## Ru<sub>2</sub>BiPb<sub>3</sub> (#12)
HSE06 results
mean density of states in a window of roughly ±0.4 eV centred on E<sub>F</sub>: 0.373 states/eV per atom

## MgSn<sub>2</sub>HgTe<sub>4</sub> (#10), neutral interstitial Li atom (Li<sub>i</sub>), 32-atom host supercell
r2SCAN results
mean density of states in a window of roughly ±0.4 eV centred on E<sub>F</sub>: 0.270 states/eV per atom

## Y<sub>2</sub>Pt<sub>6</sub>P (#12), S dopant on a P site (S<sub>P</sub>), x_S = 16.7%
r2SCAN results
mean density of states in a window of roughly ±0.4 eV centred on E<sub>F</sub>: 0.376 states/eV per atom

## Mo<sub>2</sub>AsP<sub>2</sub> (#8)
HSE06 results
mean density of states in a window of roughly ±0.4 eV centred on E<sub>F</sub>: 0.186 states/eV per atom

## SnWMoSe<sub>3</sub>S<sub>3</sub> (#8)
rev-vdW-DF2 results
mean density of states in a window of roughly ±0.4 eV centred on E<sub>F</sub>: 0.292 states/eV per atom
enthalpy of mixing ΔH<sub>mix</sub> from the Cm end members SnWMoS<sub>6</sub> and SnWMoSe<sub>6</sub>: 4.946 meV atom⁻¹

## Cs<sub>2</sub>HgF<sub>5</sub> (#123), neutral F monovacancy (V<sub>F</sub>) (5-fold site), 32-atom host supercell
r2SCAN results
mean density of states in a window of roughly ±0.4 eV centred on E<sub>F</sub>: 0.394 states/eV per atom

## Ge<sub>2</sub>SbS<sub>3</sub> (#2), neutral Sb monovacancy (V<sub>Sb</sub>), 36-atom host supercell
LDA results
mean density of states in a window of roughly ±0.4 eV centred on E<sub>F</sub>: 0.216 states/eV per atom

## HfTiMoCu (#99), neutral Hf monovacancy (V<sub>Hf</sub>), 32-atom host supercell
HISS results
mean density of states in a window of roughly ±0.4 eV centred on E<sub>F</sub>: 0.682 states/eV per atom

## TaWMo<sub>2</sub>Ru<sub>2</sub>Pt<sub>2</sub> (#65)
r2SCAN results
mean density of states in a window of roughly ±0.4 eV centred on E<sub>F</sub>: 0.617 states/eV per atom
enthalpy of mixing ΔH<sub>mix</sub> from the Pmmm end members WMoRuPt and TaMoRuPt: -3.106 meV atom⁻¹

## ZrCuSi<sub>2</sub> (#129), Au dopant on a Cu site (Au<sub>Cu</sub>), 1 in every 8 substituted
optB88-vdW results
mean density of states in a window of roughly ±0.4 eV centred on E<sub>F</sub>: 0.381 states/eV per atom

## RuAl<sub>6</sub> (#63), Fe dopant on a Ru site (Fe<sub>Ru</sub>), 1 in every 4 substituted
HSE06 results
mean density of states in a window of roughly ±0.4 eV centred on E<sub>F</sub>: 0.229 states/eV per atom

## MnAl<sub>11</sub>Au (#8)
TM results
mean density of states in a window of roughly ±0.4 eV centred on E<sub>F</sub>: 0.439 states/eV per atom

## In<sub>3</sub>Te (#166), neutral interstitial H atom (H<sub>i</sub>), 28-atom host supercell
r2SCAN results
mean density of states in a window of roughly ±0.4 eV centred on E<sub>F</sub>: 0.376 states/eV per atom

## Pd<sub>4</sub>NiCuSn<sub>2</sub> (#47), Pt dopant on a Pd site (Pt<sub>Pd</sub>) (site 1 of 3), x_Pt = 25%
r2SCAN results
mean density of states in a window of roughly ±0.4 eV centred on E<sub>F</sub>: 0.376 states/eV per atom

## CaCo<sub>2</sub>As<sub>2</sub> (#139)
r2SCAN results
mean density of states in a window of roughly ±0.4 eV centred on E<sub>F</sub>: 0.481 states/eV per atom
spin polarization around the Fermi energy: 7.95 %
highest spin magnetic moment among all atomic sites: 0.838 μ_B
lab value: ordered moment 0.37 μB (for Co, 10 K, saturation magnetisation)

## SrPtPd<sub>2</sub>As (#12)
HSE06 results
mean density of states in a window of roughly ±0.4 eV centred on E<sub>F</sub>: 0.366 states/eV per atom

## La<sub>2</sub>FeZnC (#123), Ga dopant on a Zn site (Ga<sub>Zn</sub>), 1 in every 6 substituted
vdW-DF2 results
mean density of states in a window of roughly ±0.4 eV centred on E<sub>F</sub>: 0.721 states/eV per atom
net magnetic moment of the simulation cell (spin only): 0.010 μ_B
highest spin magnetic moment among all atomic sites: 0.007 μ_B

## Ta<sub>3</sub>WMo<sub>2</sub>N<sub>4</sub> (#99), neutral Mo monovacancy (V<sub>Mo</sub>) (5-fold site), 40-atom host supercell
PBEsol results
mean density of states in a window of roughly ±0.4 eV centred on E<sub>F</sub>: 0.385 states/eV per atom

## Sc<sub>5</sub>Se<sub>4</sub> (#87), Br dopant on a Se site (Br<sub>Se</sub>), 1 in every 12 substituted
HISS results
mean density of states in a window of roughly ±0.4 eV centred on E<sub>F</sub>: 0.596 states/eV per atom

## Ti<sub>3</sub>Se<sub>5</sub> (#2), neutral Se monovacancy (V<sub>Se</sub>) (site 4 of 5), 32-atom host supercell
r²SCAN-L results
mean density of states in a window of roughly ±0.4 eV centred on E<sub>F</sub>: 0.772 states/eV per atom

## Ag<sub>8</sub>SbP<sub>2</sub> (#12)
PBEsol results
mean density of states in a window of roughly ±0.4 eV centred on E<sub>F</sub>: 0.241 states/eV per atom

## CaCr2B6 (Immm), neutral Ca-on-Cr antisite, 27-atom cell
r2SCAN results
mean density of states in a window of roughly ±0.4 eV centred on E<sub>F</sub>: 0.348 states/eV per atom

## Pd<sub>2</sub>Si (#157), Ni dopant on a Pd site (Ni<sub>Pd</sub>) (4-fold site), 1 in every 18 substituted
HSEsol results
mean density of states in a window of roughly ±0.4 eV centred on E<sub>F</sub>: 0.172 states/eV per atom

## In<sub>6</sub>GaTe<sub>4</sub>Se<sub>3</sub> (#8)
PBEsol results
mean density of states in a window of roughly ±0.4 eV centred on E<sub>F</sub>: 0.415 states/eV per atom

## Ti<sub>6</sub>CoIn<sub>2</sub> (#189), Pb dopant on an In site (Pb<sub>In</sub>), 1 in every 6 substituted
SOGGA11 results
mean density of states in a window of roughly ±0.4 eV centred on E<sub>F</sub>: 1.347 states/eV per atom

## Ag<sub>4</sub>TeSe<sub>3</sub>S<sub>2</sub> (#8)
PBEsol results
mean density of states in a window of roughly ±0.4 eV centred on E<sub>F</sub>: 0.453 states/eV per atom

## Ag<sub>8</sub>Ga (#139), neutral interstitial H atom (H<sub>i</sub>), 27-atom host supercell
PBEsol results
mean density of states in a window of roughly ±0.4 eV centred on E<sub>F</sub>: 0.257 states/eV per atom

## Y<sub>4</sub>Zn<sub>3</sub>Sn (#166), Cd dopant on a Sn site (Cd<sub>Sn</sub>), x_Cd = 14.3%
r2SCAN results
mean density of states in a window of roughly ±0.4 eV centred on E<sub>F</sub>: 0.633 states/eV per atom

## Zr<sub>2</sub>Sb (#139), neutral Zr monovacancy (V<sub>Zr</sub>) (8-fold site), 30-atom host supercell
LDA results
mean density of states in a window of roughly ±0.4 eV centred on E<sub>F</sub>: 0.771 states/eV per atom

## TaPd<sub>2</sub> (#71), Sb dopant on a Ta site (Sb<sub>Ta</sub>), 1 in every 9 substituted
HSE06 results
mean density of states in a window of roughly ±0.4 eV centred on E<sub>F</sub>: 0.437 states/eV per atom

## Ti<sub>4</sub>Ni<sub>4</sub>Ge<sub>3</sub>Si<sub>5</sub> (#6)
vdW-DF2 results
mean density of states in a window of roughly ±0.4 eV centred on E<sub>F</sub>: 0.664 states/eV per atom

## La<sub>5</sub>Co<sub>2</sub>Te (#69)
r2SCAN results
remark: doubtful: this method may have relaxed the cell to another structure than the given one
mean density of states in a window of roughly ±0.4 eV centred on E<sub>F</sub>: 0.968 states/eV per atom